| Crystal | Space group | Case | Functional | Result | lab value |
|---|---|---|---|---|---|
| MoPt2 | Immm | - | r2SCAN meta-GGA | density of states within about 0.2 eV of the Fermi level 0.594 states/eV per atom; mean Fermi velocity 5.527 10⁵ m/s | - |
| rock-salt titanium carbide | - | - | DFT (PBEsol) | lattice constant a 4.295 Å; density 5.021 g/cm³; mean distance to the nearest neighbour 2.147 Å; mean distance from Ti to its 6 nearest neighbours 2.147 Å | a = 4.328 Å (rock-salt (B1), diffraction database reference), density = 4.9 g/cm³ (fibre) |
| MgZnO2 | P3m1 | uniaxially strained by +1.5% along [0001] | PBEsol+D3 | energy relative to the unstrained cell 0.550 meV/atom; uniaxial stress, positive in tension 1.002 GPa | - |
| beryllium | P6_3/mmc | - | DFT (PBEsol) | lattice constant a 2.259 Å; lattice constant c 3.548 Å; density 1.909 g/cm³; mean distance to the nearest neighbour 2.202 Å | a = 2.286, c = 3.584 Å (hcp), density = 1850 kg/m³ (at STP) |